delafossite AgRhO<sub>2</sub> in R-3m; HSE06; theoretical VBM–CBM gap: 2.11 eV [measured: optical gap = 1.7 eV (the onset of absorption, at an unstated temperature, by diffuse reflectance, on a powder in KBr)]
orthorhombic CsCdSbTe<sub>3</sub> in Cmcm; r2SCAN+rVV10; atomic volume: 36.6 A^3/atom